Calculated properties

When GaN: GaN with 1 C and 3 F added, in charge state −1, structure aff636 is calculated with our DFT code (PBEsol), the energy relative to the starting structure is 0.09 eV. We ran r2SCAN on Cs2ZnO2 [I4/mmm] and found that its ΔEf is -1.40 eV per atom. When Th2Ge [I4/mcm] is calculated with r2SCAN, the ΔEf is -0.64 eV per atom. We ran PBE on BaTc4Si2(010) [Cmmm] and found that its workfunction is 1.44 eV. When Si: silicon with 3 N added, in charge state +1, structure 5374b4 is calculated with r2SCAN, the energy relative to the starting structure is -0.94 eV. When Sc2Hf [Cmcm] is calculated with r2SCAN, the ΔEf is 0.04 eV per atom. We ran r²SCAN+rVV10 on monoclinic cesium tetraiodocadmate [P21/m] and found that its ΔEf is -1.35 eV per atom. We ran r2SCAN on Ca2DySi3 [Cmcm] and found that its formation energy with respect to competing phases is 7 meV per atom and its total DOS at the Fermi energy is 0.28 per eV per atom. We ran r2SCAN on Sr [Fm-3m] (no spin) and found that its volume per atom is 56.8 Å³ per atom. As measured, Sr (Fm-3m) has a volume of 56.32 Å³/atom (diffraction). When Mg5Ni2Si4 [C2/m] is calculated with r2SCAN, the ΔEf is -0.21 eV per atom. We ran Quantum ESPRESSO (PBE, charged gate) on Cl|Si1Ge1Si2|F at +2% strain with 25×10¹² electrons per cm² and found that its Stark shift ΔEg is 32 meV, its gate bias is 1.55 V and its CET is 1.57 nm. We ran r²SCAN+rVV10 on KYTiO4 [P-421m] and found that its magnetic moment is 0.00 μB/atom. When InBr2F [C2/m] is calculated with r²SCAN+rVV10, the magnetic moment is 0.00 μB/atom. When Mg3TeO6 (magnesium orthotellurate) [R3] is calculated with HSE06, the theoretical Eg (direct) is 5.23 eV. When Ni4Al3Si5 [P-43m] is calculated with r2SCAN, the density is 4.68 g/cm³, the formation energy with respect to competing phases is -8 meV per atom, the E_coh is 4.91 eV per atom and the total DOS at the Fermi energy is 0.30 per eV per atom. When RbGeBr3 (rubidium germanium bromide) [P21/m] is calculated with DD-RSH-CAM with spin-orbit coupling, the theoretical Eg is 5.19 eV. As measured, RbGeBr3 (perovskite) has a band gap of 2.74 eV. We ran r²SCAN+rVV10 on ThGeS [P-3m1] (no spin) and found that its volume per atom is 26.0 Å³ per atom. Measurements on ThGeS (I4/mmm) find a volume of 22.18 Å³/atom (diffraction). When perovskite yttrium scandate is calculated with r2SCAN, the hole self-trapping energy is 0.47 eV and the self-trapped hole (STH) level above Ev is 1.82 eV. When tuite (tricalcium phosphate) is calculated with r²SCAN+rVV10, the theoretical Eg (direct) is 6.32 eV. When InAs: the InAs(110) surface with 1 O and 1 Si added, structure 349c97 is calculated with our DFT code (PBEsol), the energy relative to the starting structure is 1.30 eV. We ran r²SCAN+rVV10 on HfBrCl [P3m1] and found that its ΔEf is -1.58 eV per atom. We ran r2SCAN on Ac3Mg3Ni2Zn(11-21) [P-62m] (no spin) and found that its surface energy σ is 0.85 J m-2. When SiO2 in the laumontite (LAU) framework at 0.8 bar and 335 K (Xe alone) is calculated with VASP (rev-vdW-DF2), the guest diffusion barrier is 10.6 RT and the log10 of the Henry's law constant in mmol/(g bar) is 1.54. When Be-doped CuGaSe2 (10^15 cm⁻³) grown at 350 °C with an anion share of 1 and a Cu share of 0.83 is calculated with VASP (PBEsol), the acceptor binding energy is 0.0408 eV and the supersaturation expressed as a chemical potential difference is -0.555 eV. When boron-doped diamond (C) with [B] = 10^20.27 cm⁻³ grown at 1700 °C is calculated with VASP (PBEsol), the log₁₀ of the free-hole density nh in cm⁻³ is 20.27, the log10 dopant solubility [cm^-3] is 20.32 and the supersaturation expressed as a chemical potential difference is -0.0439 eV. We ran r2SCAN on ordered IrIn0.2Ga0.8(001) [P4/mmm] and found that its surface energy σ is 1.29 J m-2. When InNbS2(0001) [P-6m2] is calculated with PBE, the surface energy σ is 0.15 J m-2. When YRu2P2 [I4/mmm] is calculated with r2SCAN, the volume per atom is 15.6 Å³ per atom. We ran r²SCAN+rVV10 on Au3I2Br [Cmme] and found that its density is 8.41 g/cm³, its formation energy with respect to competing phases is 7 meV per atom and its E_coh is 2.69 eV per atom. We ran r2SCAN on Er3Cu4Sn4 [Immm] and found that its density is 9.25 g/cm³, its formation energy with respect to competing phases is 16 meV per atom and its total DOS at the Fermi energy is 0.21 per eV per atom. We ran r2SCAN on SmPd2Pb [Fm-3m] and found that its volume per atom is 20.7 Å³ per atom. When AcPtSn [P63/mmc] is calculated with r²SCAN+rVV10, the volume per atom is 27.4 Å³ per atom.